{"formula": "SrCdSi", "sg": "P63/mmc", "xc": "DFT (r2SCAN)", "cell volume per atom [Å^3/atom]": 26.5}
{"formula": "tetragonal NaAg2AsSe4", "sg": "I-4", "xc": "SevenNet-0 (machine-learned potential)", "cell volume per atom [Å^3/atom]": 28.4}
{"formula": "monoclinic barium calcium oxide Ba2CaO3", "sg": "C2/c", "xc": "MACE-MPA-0 (machine-learned potential)", "cell volume per atom [Å^3/atom]": 21.3}
{"formula": "tetragonal PdLaSiN", "sg": "P4/nmm", "xc": "HISS", "cell volume per atom [Å^3/atom]": 16.5}
{"formula": "B19 NiTi", "xc": "hybrid DFT (HSE06)", "cell volume per atom [Å^3/atom]": 13.4, "experiment": "NiTi (P21/m): volume 13.68 Å³/atom (diffraction)"}
{"formula": "CsRb4Cl5", "sg": "Immm", "xc": "DFT (r2SCAN)", "cell volume per atom [Å^3/atom]": 37.6}
{"formula": "rhombohedral barium calcium germanide Ba2Ca3Ge", "sg": "R-3m", "xc": "DFT-PBEsol", "cell volume per atom [Å^3/atom]": 37.9}
{"formula": "tetragonal cesium strontium chloride CsSrCl3", "sg": "P4/mbm", "xc": "BEEF-vdW", "cell volume per atom [Å^3/atom]": 37.7}
{"formula": "HfMo2O8", "sg": "P-3m1", "case": "-2.4% biaxial strain in the (0001) plane", "xc": "r2SCAN+rVV10", "cell volume per atom [Å^3/atom]": 15.6}
{"formula": "zinc-blende GaN", "sg": "F-43m", "case": "-2.4% (001) biaxial strain", "xc": "GFN1-xTB (tight binding)", "cell volume per atom [Å^3/atom]": 12.6, "experiment": "unstrained GaN (P63mc): volume 11.52 Å³/atom (diffraction)"}
{"formula": "tetragonal cesium thallium chloride Cs4TlCl5", "sg": "I4", "case": "-1.2% [100] uniaxial strain", "xc": "r2SCAN+SOC", "cell volume per atom [Å^3/atom]": 40.8}
{"formula": "monoclinic zirconium oxide ZrO2", "sg": "C2/m", "xc": "hybrid DFT (HSE06)", "cell volume per atom [Å^3/atom]": 14.8, "experiment": "ZrO2 (P21/c): volume 11.88 Å³/atom (diffraction)"}